Calculated properties

MACE-MPA-0 (machine-learned potential) run on Ag₂CuIn [P4/mmm] finished: K_0 = 80 GPa
Stillinger-Weber (force field) run on CdHgZn₂Te₄ [I4̄] finished: K_0 = 48 GPa
SevenNet-0 (machine-learned potential) run on ScAlN₂ [P3m1], at the lattice parameters of InAlN₂ finished: K_0 = 126 GPa
SevenNet-l3i5 (machine-learned potential) run on FeSi-type OsSi [P213] finished: K_0 = 145 GPa
GFN1-xTB (tight binding) run on In7P6As [Cm] finished: K_0 = 66 GPa
PET-OMat-S (machine-learned potential) run on Sc₅In₂N₇ [C2/m] finished: K_0 = 182 GPa
PET-OMAD-S (machine-learned potential) run on rock salt InN, at the lattice parameters of ScN finished: K_0 = 299 GPa [measured: unstrained InN (Fm-3m): bulk modulus 170 GPa]
PET-OMat-S (machine-learned potential) run on LaYRh6Ga4 [P6/mmm] finished: K_0 = 141 GPa
SevenNet-0 (machine-learned potential) run on TaMoC2 [P4/mmm] finished: K_0 = 300 GPa
PET-MAD-S 1.6 (machine-learned potential) run on Li₄AgF₅ [R3̄m] finished: K_0 = 74 GPa
LDA run on B2 TaW finished: K_0 = 281 GPa
PET-OMAD-S (machine-learned potential) run on Sn₃Si₅ [P4̄3m] finished: K_0 = 64 GPa
r²SCAN+rVV10 run on GaP [P6₃/mmc], under an applied pressure of 1.5 GPa finished: K_0 = 54 GPa [measured: GaP (F-43m) at ambient pressure: bulk modulus 88 GPa (293 K)]
PBEsol run on Cd₆SSe₅ [P3m1] finished: K_0 = 53 GPa
Stillinger-Weber (force field) run on CdHgSe₂ [P4̄m2] finished: K_0 = 53 GPa
optB88-vdW run on ZrPtSi [F4̄3m] finished: K_0 = 154 GPa